Simulation summary

- SrCaMg4Bi4 in P2/m: PBEsol volume 30 Å³ per atom
- SbGa5P3As3 in P3m1, at 4.5 GPa: PBE volume 22 Å³ per atom
- ZnSnO2 in Pmm2, at 2 GPa: PBE+D3(BJ) volume 15 Å³ per atom
- TiSiO4 in Cmmm, +1% biaxial strain in the (001) plane: r2SCAN volume 9 Å³ per atom
- hexagonal LiZnSb, at 3 GPa: PBE volume 20 Å³ per atom
- In2ScAlN4 in Pm: PBEsol volume 14 Å³ per atom
- wurtzite BN, (10-10) in-plane biaxial strain of +2%: PET-OMat-S (machine-learned potential) volume 6 Å³ per atom [measured: unstrained BN (F-43m): volume = 5.91 Å³/atom (diffraction)]
- In3AuSn in Cm, +2.4% biaxial strain in the (001) plane: PET-MAD-S 1.6 (machine-learned potential) volume 25 Å³ per atom